r²SCAN+rVV10 gives rhombohedral Sn$_3$Te$_4$ in R$\bar{3}$m, no. 166 a V/N of 32.9 Å^3/atom.
PBEsol gives orthorhombic Mn$_3$Cu$_2$Cd$_3$ in Immm, no. 71 a computed energy gap of 0.00 eV.
r2SCAN gives monoclinic KAuH$_2$S$_2$ in Pm, no. 6 (keeping the RbAuH$_2$S$_2$ lattice) a mean nearest-neighbour distance of 1.810 Å and a ⟨d⟩ from the K site to its 16 NNs of 3.556 Å.
LDA predicts that D03 Fe$_3$Al (+1.5% strain along [110], no Poisson relaxation) has a DOS near E$_F$ (about ±0.2 eV) of 1.113 states/eV per atom, an average electron speed at the Fermi level of 1.919 10⁵ m/s, a spin polarization around the Fermi energy of 2.27 %, a maximum local spin moment of 2.205 μ_B, a MAE (positive for easy axis) of 0.010 meV per atom and a MAE per unit volume (positive for easy-axis anisotropy) of 0.144 MJ/m³. As measured, unstrained Fe3Al (D03, Fm-3m) has a magnetic anisotropy constant of -0.008 MJ/m³ (300 K, ordered). As measured, unstrained Fe3Al (Fm-3m) has an ordered moment of 1.5 μB (for Fe).
AM05 gives hexagonal Li$_3$N in P6/mmm, no. 191 ((0001) biaxial strain, ε$_∥$ = +2%, ε$_⊥$ = 0) a computed energy gap of 0.99 eV. When unstrained Li3N (P6/mmm) is measured, the band gap is 2.2 eV (300 K).
vdW-DF3-opt2 predicts that orthorhombic Zr$_3$Sn$_3$Ta$_2$N$_2$ in Fmmm, no. 69 has a computed energy gap of 0.00 eV.
PBEsol gives YScPt2 in P4/mmm a θ$_D$ from elastic constants of 237.3 K.
PBEsol predicts that trigonal Ni$_2$Ag$_2$In$_5$Bi in P3m1, no. 156 has an enthalpy of formation of -0.01 eV/atom.
MACE-MPA-0 (machine-learned potential) predicts that trigonal V$_3$Fe$_2$Pt in P3m1, no. 156 has a V/N of 13.4 Å^3/atom.
LDA predicts that hexagonal WSiC$_2$ in P6$_3$mc, no. 186 has a DOS near E$_F$ (about ±0.2 eV) of 0.457 states/eV per atom.
PBEsol gives rhombohedral Mn$_2$PdNiSb$_2$ in R3m, no. 160 (+1% biaxial strain parallel to (0001)) a V/N of 17.9 Å^3/atom.
mBEEF gives triclinic C$_{16}$H$_4$F$_{10}$N$_4$ in P$\bar{1}$, no. 2 (at a pressure of 1 GPa) a computed direct gap E$_g$,dir of 2.384 eV.
HSE12s gives Zr2CoNiSi2 in C2/m (+0.75% uniaxial strain along [100]) a DOS near E$_F$ (about ±0.2 eV) of 0.368 states/eV per atom, a strain energy of 0.735 meV per atom and a uniaxial normal stress (compression negative) of 2.184 GPa.
LDA predicts that hexagonal MgHCl in P6$_3$/mmc, no. 194 (+1.5% biaxial strain parallel to (11$\bar{2}$0)) has a hole eff. mass (directional harmonic avg.) of 0.733 mₑ.
PET-OMAD-S (machine-learned potential) gives tetragonal HfZr$_2$Ag$_3$ in I4/mmm, no. 139 (remark: without LO-TO splitting) a highest phonon wavenumber at q = 0 (without LO–TO splitting) of 197 1/cm.
rSCAN predicts that trigonal Zn$_6$STe$_5$ in P3m1, no. 156 has a median of the energy distribution of optical transitions of 4.943 eV.